Calculated properties

Calculations on ZrTi2Zn2Sn2 (Fmmm) with PBE yield a mean atomic volume of 18.7 Å3/atom. With r2SCAN, we obtain for TiWRuAl2 (I4mm) a density of electronic states g(E) within roughly 0.2 eV on either side of the Fermi level of 0.659 states/eV per atom. With PBE, we obtain for rock-salt ZrN (Fm-3m) a mean atomic volume of 12.3 Å3/atom. As measured, ZrN (Fm-3m) has a volume of 11.99 Å³/atom (diffraction). With PBEsol, we obtain for AuNi2 (I4/mmm) ((100)-layered antiferromagnetic order) a net spin moment of 0.00 μ_B/atom. Calculations on Ga3P2As (P3m1) with PBE yield a calculated minimum direct band gap of 1.259 eV. With LDA, we obtain for GeSi2C2 (R3m) (P = 1.5 GPa) a mean atomic volume of 12.0 Å3/atom. Calculations on HfNb2C3 (C2/m) with SevenNet-l3i5 (machine-learned potential) (remark: without LO-TO splitting) yield a highest phonon wavenumber at q = 0 (without LO–TO splitting) of 678 1/cm. Calculations on Sr2BiNbO6 (Pmm2) (at 4 GPa) with PBEsol yield a mean atomic volume of 15.7 Å3/atom. With SevenNet-0 (machine-learned potential), we obtain for Li6NBr3 (Fm-3m) (remark: without LO-TO splitting) a highest phonon wavenumber at q = 0 (without LO–TO splitting) of 579 1/cm. With PBE, we obtain for ordered In0.375Ga0.625P (P3m1) a harmonic average of the effective mass of holes over crystal directions of 0.243 m_0. With LDA, we obtain for IrPt2NiSi2 (R-3m) (P = 4 GPa) a density of electronic states g(E) within roughly 0.2 eV on either side of the Fermi level of 0.626 states/eV per atom. Calculations on hexagonal cadmium selenide (+2.25% shear deformation between [11-20] and [1-100]) with HSEsol yield a calculated minimum direct band gap of 1.560 eV. As measured, unstrained CdSe (P63mc) has a band gap of 1.7 eV (300 K). With PBE+U, we obtain for ZrNF (zirconium nitride fluoride) (F-43m) a mean atomic volume of 11.8 Å3/atom. With SCAN, we obtain for ZrSi4C3Ge2 (P3m1) (remark: doubtful) a density of electronic states g(E) within roughly 0.2 eV on either side of the Fermi level of 0.254 states/eV per atom. Calculations on AgNiPCl (R3m) with PET-OMat-S (machine-learned potential) yield a mean atomic volume of 17.4 Å3/atom. Calculations on GaAl2N2As (P3m1) with revPBE (remark: doubtful) yield a density of electronic states g(E) within roughly 0.2 eV on either side of the Fermi level of 0.169 states/eV per atom. Calculations on ordered YSc2.5Ga0.5N4 (P4/mmm) ((001) biaxial strain, ε = -1%) with SevenNet-l3i5 (machine-learned potential) yield a mean atomic volume of 12.1 Å3/atom. With r2SCAN, we obtain for MAX-phase Nb2CGe a density of electronic states g(E) within roughly 0.2 eV on either side of the Fermi level of 0.335 states/eV per atom. Calculations on TeSnO4 (Cmmm) with r2SCAN+rVV10 yield a harmonic average of the effective mass of holes over crystal directions of 0.621 m_0. Calculations on K2PdF4 (potassium tetrafluoropalladate(II)) (I4/mmm) ((001) biaxial strain, ε = -1%) with PBE yield a mean atomic volume of 17.7 Å3/atom. With r2SCAN, we obtain for ordered PbZr0.5Hf0.5O3 (Pmm2) an electron band mass of 0.33 m_0. With PBEsol, we obtain for Sr2HfZrO6 (P4/mmm) a mean atomic volume of 14.0 Å3/atom. With r2SCAN+D3(BJ), we obtain for Bi2OSe2 (P4/nmm) a mean atomic volume of 23.9 Å3/atom. Calculations on In3Ga3AlAs7 (R3m) with PET-MAD-S 1.6+D3(BJ) (machine-learned potential) yield a min. optical phonon freq. at Γ (imag. as negative) of 28.41 1/cm.